Computed values

Crystal, Space group, System, expt., Theory, Remark, Result
platinum palladium silicide (PtPdSi), F-43m, "Au replacing Pd, substituted fraction x = 1/8", -, TPSS, doubtful: it includes the strain energy of another functional's geometry, substitution energy 1.35 eV
AlInNSb, P3m1, "neutral Al vacancy, 36-atom cell, chemical potentials of the pure elements", -, PET-MAD-S 1.6 (machine-learned potential), -, defect formation energy 1.88 eV
W3S3TeSe2, Cm, -, -, r2SCAN+D3(BJ), -, mean electron mass 0.62 m_e
ordered InP0.5Sb0.5, P3m1, "(11-20) surface, thickness t = 4.4 Å", -, RPBE, -, electron affinity 3.28 eV
3C-silicon carbide, -, "B replacing Si, substituted fraction x = 1/16", -, DFT-PBEsol, -, lattice constant a 4.328 Å; mean distance from the doped site to its 4 nearest neighbours 1.741 Å; change in volume per atom -2.105 %
molybdic oxide, P4/nmm, -, MoO3 (Pnma): volume = 12.68 Å³/atom (diffraction), SevenNet-0 (machine-learned potential), -, volume 14.8 Å³/atom
manganese(II) selenide, Fm-3m, "(001) surface, thickness t = 12.8 Å", -, DFT (LDA), -, work function 4.32 eV
FeB-type TiSi, Pnma, -, formation enthalpy = -39.2 kcal/mol (298 K), DFT-PBEsol, -, energy of formation -0.85 eV/atom